First-principles data

Ga3Al2AsSb4 in Imm2, -1.5% uniaxial strain along [010] by DFT-HSE06 → volume 27.6 Å3/atom
Ni2InSb in P-6m2 by TM → formation enthalpy -0.23 eV atom⁻¹
Ag2CdGeS2Se2 in Fmm2 by DFT (LDA) → volume 23.3 Å3/atom
Au4KCs3 in #221 by DFT-HSE06 → ρ_calc 5.151 g/cc, mean NN distance 3.669 Å, a 7.338 Å, average distance from the K site to its 6 nearest neighbors 3.669 Å
AlAgZr2 in #139 by DFT-PBEsol → lowest zone-centre optic mode frequency (negative when imaginary) 115.3 cm⁻¹, phonon-limited basal-plane resistivity at room temperature 22.29 μΩ cm, phonon-limited electrical resistivity ρc at room temperature 45.04 μΩ cm, e-ph coupling constant 0.627, 300 K electron mean free path 3.746 nm
Rh2Y2Mg in #71, at 3 GPa by r²SCAN+SOC → density of electronic states g(E) within roughly 0.2 eV on either side of the Fermi level 0.495 states/eV per atom
calcium magnesium oxide in #59, +2.4% biaxial strain in the (001) plane, other dimensions held by DFT-PBEsol → energy difference ΔE with respect to the unstrained lattice 12.38 meV per atom, ⟨σ∥⟩ (tension positive) 6.823 GPa
tetragonal PbTiO3 in P4mm, +2% uniaxial strain along [100], other dimensions held by GW (G0W0 from PBEsol) → calculated smallest direct gap 3.875 eV
RbNa2P in Pmmn, on the lattice of CsNa2P by DFT-PBEsol (remark: doubtful: the gap is so narrow that the bands may be crossed or inverted) → calculated smallest direct gap 0.106 eV
CdCaBr2 in #166 by DFT (LDA) → hole conductivity effective mass (directional harmonic mean) 0.616 m0, C11 23.91 GPa, C12 5.86 GPa, C13 2.56 GPa, C33 19.58 GPa
BaCa3O4 in P4/mmm by DFT-r2SCAN (remark: without LO-TO splitting) → highest optical phonon frequency at Γ 510 cm⁻¹
AlGaPbSe4 in #125 by MACE-MPA-0 (machine-learned potential) → lowest zone-centre optic mode frequency (negative when imaginary) 16.65 cm⁻¹
V5Au in Cmmm by DFT-r2SCAN → ρ_calc 9.041 g/cc, mean NN distance 2.497 Å, a 4.411 Å, b-axis lattice constant 12.26 Å, cell parameter along the c axis 3.067 Å, average distance from the Au site to its 14 nearest neighbors 2.829 Å
Ga2SeS in R3m, +1% biaxial strain in the (0001) plane by PET-OMAD-S+D3(BJ) (machine-learned potential) → volume 21.8 Å3/atom
In4Te3 in R-3m by optB86b-vdW → volume 30.7 Å3/atom; vs lab value: In4Te3 (Pnnm): volume = 31.62 Å³/atom (diffraction)
Co3Ga in Fm-3m by DFT-r2SCAN (remark: doubtful) → lowest zone-centre optic mode frequency (negative when imaginary) 188.7 cm⁻¹